With GGA-PBEsol, we obtain for SrPb5Te6 in C2/m (at 1.5 GPa) a volume of 32.9 Å³ per atom.
Calculations on KNaBa2Br6 in R3, #146 (+0.75% (0001) biaxial strain) with r²SCAN yield a volume of 39.7 Å³ per atom.
Calculations on MgHgZn2Te4 in I-42m with r²SCAN yield a lowest optical phonon at the zone centre (negative if imaginary) of 36.75 cm⁻¹, a mean lattice thermal conductivity at 300 K of 2.461 W/(m K), a lattice thermal conductivity across the c axis at 300 K of 2.617 W/(m K), a lattice thermal conductivity along the c axis at 300 K of 2.150 W/(m K) and a mean lattice thermal conductivity at 300 K with a single isotope of each element of 2.497 W/(m K).
With WC, we obtain for SrAl2C2 in P-3m1, #164 (+2.4% (0001) biaxial strain) a calculated band gap of 0.39 eV.
With HSE, we obtain for RuCoAl2 in Fm-3m, #225 a density of states within about 0.2 eV of the Fermi level of 0.227 states/eV per atom and a mean Fermi velocity of 9.746 10⁵ m/s.
With GGA-PBEsol, we obtain for Mg4LaCd in P4/mmm (remark: without LO-TO splitting) a highest zone-center phonon of 233 cm⁻¹.
With MACE-MPA-0+D3(BJ) (machine-learned potential), we obtain for CsRb2KAu2Bi2 in Pm, #6 a volume of 37.9 Å³ per atom.
With GGA-PBEsol, we obtain for MgRuGa in Pmmm, #47 (+2.4% (100) biaxial strain) a lowest optical phonon at the zone centre (negative if imaginary) of 137.2 cm⁻¹.
With vdW-DF3-opt1, we obtain for WCu4 in I4/m, #87 a volume of 12.3 Å³ per atom.
With CAM-B3LYP, we obtain for ZnSiN2 in R3m a calculated band gap of 5.39 eV.
With GGA-PBEsol, we obtain for La2PdCuGe2 in P-6m2 (at 6 GPa) a calculated band gap of 0.00 eV.
With GGA-PBEsol, we obtain for MgHg2ZnTe4 in Pmm2, #25 an electron effective mass of 0.04 electron masses.
With SevenNet-l3i5+D3(BJ) (machine-learned potential), we obtain for InAlSe3 in C2/m (at 6 GPa) (remark: doubtful: it relaxed to a cell whose proportions differ from the given one's by over 8%) a volume of 21.9 Å³ per atom.
With r²SCAN, we obtain for Sr4Ti3O10 in I4/mmm (-1.6% biaxial strain in the (110) plane) a lowest optical phonon at the zone centre (negative if imaginary) of 44.99 cm⁻¹, a mean electronic relative permittivity of 5.088 and a long-wavelength refractive index (mean over directions) of 2.256. Measurements on unstrained Sr4Ti3O10 (I4/mmm) find an electronic permittivity of 4.7 (powder, infrared reflectivity fit).
With vdW-DF-cx, we obtain for Ga3Al2N4Sb in R3m, #160 a calculated band gap of 0.00 eV.
Calculations on α-Ti (uniaxial strain ε = -0.5% along [11-20]) with r²SCAN yield a lattice constant c of 4.640 Å, a density of 4.604 g/cm³, a mean distance to the nearest neighbour of 2.868 Å, a shortest distance from Ti to its first shell of neighbours of 2.868 Å, a longest distance from Ti to its first shell of neighbours of 2.936 Å and a mean transverse strain of 0.150 %. Experiment gives unstrained Ti (A3 (hcp), P63/mmc) a = 2.95, c = 4.688 Å. Experiment gives unstrained Ti (hex, P63/mmc) a density of 4.51 g/cm³.
With LDA, we obtain for MgTlSbCl6 in P312, #149 (remark: doubtful: it relaxed to a cell whose proportions differ from the given one's by over 8%; without LO-TO splitting) a highest zone-center phonon of 304 cm⁻¹.
With LDA, we obtain for TaWN2 in P-6 a density of states within about 0.4 eV of the Fermi level of 0.448 states/eV per atom.
Calculations on AgAlTe2 in I-42d, #122 (+1.6% (110) biaxial strain) with HSE yield a calculated band gap of 1.98 eV. As measured, unstrained AgAlTe2 (chalcopyrite, I-42d) has a band gap of 2.27 eV (direct).
Calculations on LaZn2Ge2 in C2/m, #12 with rVV10 yield a density of states within about 0.2 eV of the Fermi level of 0.399 states/eV per atom.
With r2SCAN-L, we obtain for Zr3S4Te2 in P-3m1, #164 (-1% (0001) biaxial strain) a density of states within about 0.2 eV of the Fermi level of 0.240 states/eV per atom.
Calculations on Mg6SeTe5 in R3 with PBE0 yield a volume of 32.4 Å³ per atom.
With HSE, we obtain for MgRhZn in Amm2, #38 a lowest optical phonon at the zone centre (negative if imaginary) of 75.42 cm⁻¹.
With HSE, we obtain for AgSiP in R3m a calculated band gap of 1.39 eV.
With r²SCAN, we obtain for SiO2 in I-42d, #122 a density of 2.232 g/cm³, a mean distance to the nearest neighbour of 1.613 Å, a lattice constant a of 4.945 Å, a lattice constant c of 7.313 Å and a mean distance from O to its 2 nearest neighbours of 1.613 Å. As measured, SiO2 (I-42d) has a = 5.07, c = 7.17 Å (β-cristobalite). As measured, SiO2 (phase not stated) has a density of 2.65 g/cm³ (crystalline).
Calculations on CsPbInCl6 in P312, #149 (uniaxial strain ε = -1.6% along [11-20]) with r²SCAN yield a volume of 37.2 Å³ per atom.
Calculations on NiAu2Cu in Pmmm, #47 with r²SCAN yield a lowest optical phonon at the zone centre (negative if imaginary) of 80.85 cm⁻¹.
Calculations on Ti2SSe3 in P-1, #2 with r2SCAN+rVV10 yield a volume of 22.1 Å³ per atom.
Calculations on CaBiO3 in R3, #146 with SevenNet-0 (machine-learned potential) yield a bulk modulus of 82 GPa.
Calculations on Sn4CGe3 in Amm2, #38 with r²SCAN yield a density of 5.680 g/cm³, a mean distance to the nearest neighbour of 2.451 Å, a lattice constant a of 4.144 Å, a lattice constant b of 8.454 Å, a lattice constant c of 11.76 Å and a mean distance from Sn to its nearest neighbour of 2.461 Å.
Calculations on cubic Si3N4 (uniaxial strain ε = +0.8% along [001]) with LAK yield a volume of 8.3 Å³ per atom. As measured, unstrained Si3N4 (P63/m) has a volume of 10.39 Å³/atom (150 K, diffraction).
With GGA-PBEsol, we obtain for AlPTe3Se in P1, #1 a formation energy of -0.10 eV per atom.